triclinic ordered CdSe0.5Te0.5 (P1), neutral O_i, 24-site supercell, all Δμ = 0 relative to the elemental phases / GGA-PBE (remark: doubtful: it includes the strain energy of another functional's geometry) / formation energy E_f: 0.10 eV
rhombohedral GaS (gallium(II) sulfide) (R-3m), Zn_Ga, +2.4% biaxial strain in the (0001) plane, 1/14 doping / PBE+D3(BJ) / unit-cell parameter a: 3.703 Å / c lattice constant: 22.34 Å / average distance from the dopant site to its 4 nearest neighbors: 2.385 Å / ΔV/V (per-atom volumes): -1.568 %
cubic PtBaP (P2_13), Sr_Ba, 1 in every 8 substituted / DFT-LDA (remark: doubtful: it includes the strain energy of another functional's geometry) / substitution energy E_sub: 0.07 eV
CdTe (cadmium telluride), (110) surface plane, film thickness 9.2 Å / HSE06@PBE / calculated minimum direct energy gap: 2.154 eV; vs lab value: bulk CdTe (F-43m): band gap = 1.44 eV
(110) CaF2-type nickel disilicide surface, film thickness 11.5 Å / GGA-PBEsol (remark: doubtful: it includes the strain energy of another functional's geometry) / specific surface energy: 1.37 J/m2
orthorhombic InAgOSe (I2_12_12_1), Hg_In, 25% Hg doping / GGA-PBE / N(E) within ~0.4 eV of E_F: 0.310 states/eV per atom
antifluorite Mg2Ge (Fm-3m), (111) surface, 7.3 Å film / SCAN / calculated E_g: 0.95 eV; vs lab value: bulk Mg2Ge (Fm-3m): band gap = 0.74 eV (extrapolated to 0 K)
MoReS4 (C2/m) / PBE+D3(BJ) / average spacing between adjacent layers: 6.019 Å
B20 AlPt (P213) / r²SCAN (remark: doubtful: it includes the strain energy of another functional's geometry) / E_form: -1.12 eV atom⁻¹; vs lab value: formation enthalpy = -47.95 kcal/mol, or -1.04 eV/atom (298 K)
trigonal TaZrHfSe6 (P312), atomically thin sheet, 1 ML / PBE+D3(BJ) / vacuum work function: 4.99 eV
trigonal ordered CdS0.625Se0.375 (P3m1), Br_S (site 3 of 5), 1 in every 15 substituted / GGA-PBEsol / substitution energy E_sub: 0.56 eV
rhombohedral ZnGeN2 (zinc germanium nitride) (R-3m), neutral v_Ge, 28-site supercell / HSE / calculated width of the largest electronic gap close to E_F: 1.637 eV / calculated occupied-unoccupied gap: 0.000 eV / net spin magnetic moment per cell: 4 μB / largest single-site spin moment (m_max): 0.340 μB; vs lab value: undoped ZnGeN2 (Pna21): band gap = 3.4 eV (photoluminescence)
tetragonal AuPS4 (I-4) / vdW-DF-cx (remark: doubtful: it includes the strain energy of another functional's geometry) / E_form: -0.09 eV atom⁻¹
WSTe (P-6m2), neutral S vacancy, under -1.2% of biaxial strain in the (0001) plane, 24-atom cell / PBE+D3(BJ) (remark: doubtful) / net spin magnetic moment per cell: 0.287 μB / largest single-site spin moment (m_max): 0.076 μB
tetragonal NbZr2VO8 (I-4) / GGA-PBEsol / atomic volume: 10.7 Å³/atom
monoclinic MoW2Ge3Si3 (Cm) / GGA-PBEsol / N(E) within ~0.2 eV of E_F: 0.157 states/eV per atom